Calculated properties

Within r2SCAN, scandium hafnium phosphide (ScHfP$_{2}$) [R$\bar{3}$m] is found to have a mean atomic volume of 18.2 Å³/atom.
Within r2SCAN+D3(BJ), magnesium mercury zinc selenide (Mg$_{2}$HgZnSe$_{4}$) [R3m] is found to have a mean atomic volume of 25.7 Å³/atom.
Within r2SCAN, cesium cadmium phosphide (CsCdP) [P4/nmm] is found to have a mean atomic volume of 30.1 Å³/atom.
Within r2SCAN, Sc2GaN3 [Immm] (-1.2% biaxial strain in the (001) plane) is found to have a mean atomic volume of 10.7 Å³/atom.
Within PBEsol, intermetallic V$_{2}$Mo [Fmmm] is found to have a mean atomic volume of 13.7 Å³/atom.
Within optB88-vdW, zirconium selenide (ZrSe) [P4/nmm] is found to have a mean atomic volume of 21.1 Å³/atom.
Ti2WC2Si [P3m1] was studied in HSE03, where its mean atomic volume equals 11.8 Å³/atom.
intermetallic MgTiIrAl [F$\bar{4}$3m] ((001)-plane biaxial strain: +0.8%) was studied in PBEsol, where its mean atomic volume equals 14.9 Å³/atom.
Within PET-MAD-S 1.6 (machine-learned potential), AuPd [I41/amd] is found to have a mean atomic volume of 16.3 Å³/atom.
Within PBEsol, LuN$_{2}$OTa [Pmc2$_{1}$] is found to have a mean atomic volume of 12.2 Å³/atom.
Within PET-OMAD-S (machine-learned potential), CN$_{2}$TaZr$_{2}$ [I4mm] is found to have a mean atomic volume of 11.6 Å³/atom.
Within PBEsol, AlTaO4 [F-43m] is found to have a mean atomic volume of 23.9 Å³/atom. Measurements on AlTaO4 (C2/m) find a volume of 11.73 Å³/atom (diffraction).
Within LDA, AsIn$_{2}$P [P3m1] is found to have a mean atomic volume of 26.2 Å³/atom.
Within Hartree-Fock, sodium calcium lutetium hydride (NaCaLuH$_{6}$) [P$\bar{6}$] is found to have a mean atomic volume of 12.1 Å³/atom.
Within r2SCAN, CsNaAg2Te2 [P-3m1] is found to have a mean atomic volume of 31.3 Å³/atom.
Within BEEF-vdW, intermetallic Mo$_{3}$Rh$_{2}$Cu$_{3}$ [P$\bar{4}$m2] is found to have a mean atomic volume of 14.2 Å³/atom.